* monoclinic PdAl3 in P21/m: r2SCAN density of states within about 0.4 eV of the Fermi energy 0.266 states/eV per atom
* ZrAu2Al2 in P4/nmm, (100) surface, 4.1 Å film: LDA density of states within about 0.2 eV of the Fermi energy 0.770 states/eV per atom
* (11-20) trigonal ScPbIO6 surface in P312, d_slab = 5.4 Å: HSE06 (remark: doubtful: it includes the strain energy of another functional's geometry) surface energy γ 1.00 J/m²
* monoclinic SnGe5SSe5 in Pm, phosphorus atom occupying a selenium lattice site (P(Se)) (site 5 of 5), sublattice concentration 1/10: HSE06 (remark: doubtful: it includes the strain energy of another functional's geometry) substitution energy 1.03 eV
* (10-10) trigonal Rb2LiCrBr6 surface in P-3m1, d_slab = 6.3 Å: HSE06 net spin moment 0.30 μB per atom
* (110) cubic MoCr surface in Pm-3m, d_slab = 12.7 Å: HSE06 density of states within about 0.2 eV of the Fermi energy 0.511 states/eV per atom
* monoclinic Ni2AuAgSn4 in C2/m, neutral antisite gold on the nickel sublattice (Au(Ni)), 32-atom supercell: r2SCAN average outward displacement of the defect's nearest neighbors 0.130 Å, maximum atomic displacement in the host lattice 0.160 Å
* monoclinic Ga6NP2As3 in C2, neutral hydrogen interstitial defect (H(i)), 36-atom cell, chemical potentials of the pure elements: PET-OMAD-S (machine-learned potential) defect formation energy 0.12 eV
* thortveitite-type lutetium disilicate, hydrogen atom occupying an oxygen lattice site (H(O)) (site 3 of 3), sublattice concentration 1/28: DD-r²SCANH calculated maximum gap around the Fermi energy 3.817 eV, calculated energy of the lowest unoccupied state relative to the highest occupied state 3.675 eV, total magnetic moment per cell 1 μ_B, maximum local spin moment 0.099 μ_B [measured: undoped Lu2Si2O7 (C2/m): optical gap 7.15 eV (10 K, exciton peak in synchrotron VUV luminescence excitation)]
* cubic Rh7Ni in Fm-3m: HSE06 density of states within about 0.4 eV of the Fermi energy 0.756 states/eV per atom, spin polarization ratio near the Fermi energy -10.02 %, maximum local spin moment 1.368 μ_B
* TaRu5 in C2/c: AM05 density of states within about 0.4 eV of the Fermi energy 0.999 states/eV per atom
* (11-20) hexagonal Co3NiCu2 surface in P-6m2, d_slab = 3.7 Å: r2SCAN net spin moment 1.11 μB per atom
* Cd4Hg2SSe5 in R3, Al substituting for Hg (site 1 of 2), 1 in 4: PET-OMAD-S (machine-learned potential) substitution energy -1.11 eV
* rhombohedral MgIn2HfO6 in R3, silicon atom occupying an indium lattice site (Si(In)) (site 1 of 2), sublattice concentration 1/8: PBEsol substitution energy -0.95 eV
* rhombohedral Sc6IrO12 in R-3: r2SCAN cell length a 9.236 Å, cell length c 8.725 Å
* Zr2C in R-3m, (10-11) surface, 11.3 Å film: LDA density of states within about 0.2 eV of the Fermi energy 0.699 states/eV per atom
* RbIn4I5, film, in (100) orientation,, roughly 11 Å in thickness, a {310} face of the cubic parent, outermost indium substituted with thallium: HSE06 ionization energy 4.80 eV
* tetragonal Ba2SrMg in P4mm: N12-SX density of states within about 0.4 eV of the Fermi energy 1.109 states/eV per atom
* (10-10) trigonal MgZn2O3 surface in P-3m1, d_slab = 5.2 Å: r2SCAN surface energy γ 2.44 J/m²
* (101) tetragonal MoPt surface in P4/mmm, d_slab = 9.0 Å: BEEF-vdW surface energy γ 2.14 J/m²
* (001) tetragonal CoSn4 surface in I41/acd, d_slab = 11.5 Å: HSE06 (remark: doubtful: it includes the strain energy of another functional's geometry) surface energy γ 0.61 J/m²
* (110) triclinic BaSr2CrF8 surface in P-1, d_slab = 10.6 Å: r2SCAN ionization energy 4.72 eV
* tetragonal Cd4ZnSeTe4 in I-4m2, neutral antisite cadmium on the tellurium sublattice (Cd(Te)) (next to 2 Cd and 2 Zn), 30-atom supercell: LAK calculated energy of the lowest unoccupied state relative to the highest occupied state 0.501 eV
* monoclinic Li5GaS4 in P21/m, iodine atom occupying a sulfur lattice site (I(S)) (site 1 of 3), sublattice concentration 1/16: HSE06 calculated maximum gap around the Fermi energy 2.322 eV, calculated energy of the lowest unoccupied state relative to the highest occupied state 1.066 eV, total magnetic moment per cell 1 μ_B, maximum local spin moment 0.249 μ_B
* tetragonal Rb2PdH4 in I4/mmm, barium atom occupying a rubidium lattice site (Ba(Rb)), sublattice concentration 1/8: HSE06 (remark: doubtful) total magnetic moment per cell 0.250 μ_B, maximum local spin moment 0.012 μ_B
* rhombohedral CoAlF6 in R-3: PET-OMat-S (machine-learned potential) lowest q = 0 optical phonon frequency ν_opt (minus sign if imaginary) 108.7 cm^-1
* (010) orthorhombic InGaPAs surface in Pmm2, d_slab = 18.3 Å: r2SCAN surface energy γ 0.68 J/m²
* (311) cubic Pd3In surface in Pm-3m, d_slab = 4.8 Å: r²SCAN+SOC work function φ 4.59 eV
* Heusler MnCo2Si in Fm-3m: PBEsol (remark: doubtful: the average over energy may be far from the value at the Fermi level itself, and can even change the other way) spin polarization ratio near the Fermi energy 64.57 %
* (110) cubic CsBaIrH6 surface in F-43m, d_slab = 8.8 Å: PBEsol ionization energy 4.13 eV
* tetragonal Y4Bi3PS4 in I-42m: PBEsol (remark: doubtful) density of states within about 0.4 eV of the Fermi energy 0.099 states/eV per atom, E_mix (ref. YBiS and YPS, both P4/nmm) 14.53 meV atom⁻¹
* LaNi6Si4 in P-6m2, In substituting for Si (9-fold site), 1 in 12: r2SCAN density of states within about 0.4 eV of the Fermi energy 0.541 states/eV per atom